Computed values

rhombohedral As₂HfSr (R3̄m, No. 166) by r²SCAN -> volume 24.6 Å3/atom
rhombohedral Cl₁₈Cs₂Nb₆Pb (R3̄, No. 148) by r²SCAN+rVV10 -> volume 25.0 Å3/atom [measured: volume = 25.16 Å³/atom (293 K, diffraction)]